hybrid DFT (HSE06) predicts that CaWO4 (I41/a) (at 12 GPa) has a lattice constant a of 5.089 Å, a lattice constant c of 10.84 Å, a density of 6.813 g/cm³, a mean distance to the nearest neighbour of 1.869 Å, a shortest distance from O to its first shell of neighbours of 1.774 Å and a longest distance from O to its first shell of neighbours of 1.774 Å. In experiments on CaWO4 (scheelite, I41/a) at ambient pressure, a = 5.24, c = 11.35 Å (powder, XRD) and the density is 6.1 g/cm³ (synthetic). TPSS gives K2ZrRuO6 (No. 225) a volume of 13.1 Å³/atom. hybrid DFT (HSE06) gives GaZrN2 (No. 12) (remark: doubtful: the k-mesh, or the interpolation on it, may be too coarse) a highest zone-centre vibration of the computed cell of 577.4 cm⁻¹. PET-OMat-S (machine-learned potential) gives K2PbSnBi2 (No. 156) (remark: without LO-TO splitting) a highest zone-center phonon of 133 cm-1. DFT (r2SCAN) gives MgTaRh2 (Fm-3m) a volume of 15.2 Å³/atom. HISS gives BaMgCu (No. 129) a density of states within about 0.2 eV of the Fermi level of 0.748 states/eV per atom. DFT (r2SCAN) gives Ba3SrNb2O9 (No. 164) (+2.4% biaxial strain in the (0001) plane, other dimensions held) a lowest optical phonon at the zone centre (negative if imaginary) of -103.2 cm⁻¹, a mean electronic relative permittivity of 4.147, a long-wavelength refractive index (mean over directions) of 2.037 and a birefringence (extraordinary less ordinary index) of -0.100. hybrid DFT (HSE06) gives LiAg2NbSeS3 (No. 8) a density of 3.539 g/cm³, a mean distance to the nearest neighbour of 2.400 Å, a lattice constant a of 8.512 Å, a lattice constant b of 8.677 Å, a lattice constant c of 6.238 Å and a β of the conventional cell of 91.92 °. DFT (r2SCAN) gives CdTlAsSe (R3m) a formation energy of -0.32 eV/atom. rSCAN gives Ti2AgAl3 (No. 156) a formation energy of -0.10 eV/atom. rev-vdW-DF2 predicts that IrTeI (No. 156) (remark: without LO-TO splitting) has a highest zone-center phonon of 194 cm-1. PET-OMat-S (machine-learned potential) gives LaGa2 (No. 191) a volume of 24.1 Å³/atom. In experiments on LaGa2 (P6/mmm), the volume is 23.71 Å³/atom (diffraction).